Computed values

| crystal | space group | functional | remark | result | experiment |
|---|---|---|---|---|---|
| Ti2BN | Cmcm | r²SCAN | - | maximum first-shell Ti–neighbour separation r_max 2.174 Å | - |
| ZnSnO3 | C2/m | r2SCAN+rVV10 | - | formation energy per atom -1.75 eV/atom | - |
| ordered ZnS0.4Se0.6 | Imm2 | GGA-PBEsol | - | formation energy per atom -0.73 eV/atom | - |
| CaAu2GaGe | I4mm | r²SCAN | - | ρλ figure of merit for c-axis transport 12.56 10⁻¹⁶ Ω m² | - |
| PdAgC2 | R-3m | MACE-MPA-0 (machine-learned potential) | doubtful: it relaxed to a cell whose proportions differ from the given one's by over 8% | c44 20.43 GPa; Voigt-Reuss-Hill Poisson ratio ν_VRH 0.408; longitudinal sound velocity v_l (polycrystalline) 4.068 km s⁻¹; S-wave velocity of the polycrystalline material 1.605 km s⁻¹; Debye temperature from elastic constants 226.4 K | - |
| Cd4ZnS5 | R3m | DFT-LDA | doubtful: it includes the strain energy of another functional's geometry | formation energy per atom -0.68 eV/atom | - |
| Ba3As2O8 | R-3m | r²SCAN | - | crystal density 5.574 g/cm3; mean nearest-neighbor separation 1.914 Å; cell length a 5.783 Å; c lattice constant 21.29 Å; As-site bond length averaged over the 4 nearest neighbours 1.695 Å | density 5.6 g/cm³ (trigonal), a = 5.767, c = 21.163 Å (diffraction) |
| CaIn2PbIBr5 | P1 | r²SCAN | - | orientationally averaged electronic relative permittivity ε_r,∞ 4.131; n_avg (long-wavelength limit, mean over directions) 2.032 | - |